Computed values

EAM (force field) predicts that Ta2MoCo (Fm-3m) has a cell volume per atom of 15.8 Å³ per atom.

DFT-PBEsol predicts that ordered Hf₀.₅Zr₀.₅O₂ (#29) (2 + 2 superlattice) has a cell volume per atom of 11.1 Å³ per atom.

SCAN predicts that Co₂RhRu (#156) (remark: doubtful: it includes the strain energy of another functional's geometry) has a formation energy per atom of 0.10 eV atom⁻¹.

DFT-PBE gives Pt (Fm-3m) an electronic DOS in a window of about ±0.4 eV centered on the Fermi energy of 1.554 states/eV per atom, an unscreened plasma energy averaged over polarisation directions of 8.479 eV and a direction-averaged resistivity scaling figure of merit (ρ0λ) of 3.597 10⁻¹⁶ Ω m². Experiment gives it a plasma energy of 6.6 eV (300 K, infrared Drude fit).

PBE+D3(BJ) gives a sheet of InTe (two layers, turned 180°, Te over In) a lattice parameter along the a axis of 4.304 Å, a mean nearest-neighbour (NN) spacing of 2.824 Å, a distance between the outermost atomic planes of 14.42 Å and a centre-to-centre interlayer spacing of 8.803 Å.

r2SCAN+D3(BJ) predicts that WSiGe (#67) (2 + 2 superlattice) has a cell volume per atom of 14.0 Å³ per atom.

MEAM (force field) predicts that hcp Li (#194) has a cell volume per atom of 21.3 Å³ per atom. Measurements on it find a volume of 21.34 Å³/atom (78 K, diffraction).

DFT-r2SCAN predicts that InAg (#12) has an electronic DOS in a window of about ±0.4 eV centered on the Fermi energy of 0.310 states/eV per atom.

DFT (LDA) predicts that VWFe4Al2 (P4/mmm) (1 + 1 superlattice) has a calculated Eg of 0.00 eV.

DFT-PBEsol predicts that ZrSnS4 (Cmmm) has a formation energy per atom of -0.89 eV atom⁻¹.

MACE-MPA-0 (machine-learned potential) gives ReNb₂ (#69) a θD from the mean sound velocity of 338.4 K.

DFT-PBEsol gives NiPtCo (#44) a spin polarisation of the electronic states near the Fermi level of -53.10 % and a largest atomic spin magnetic moment of 1.826 μB.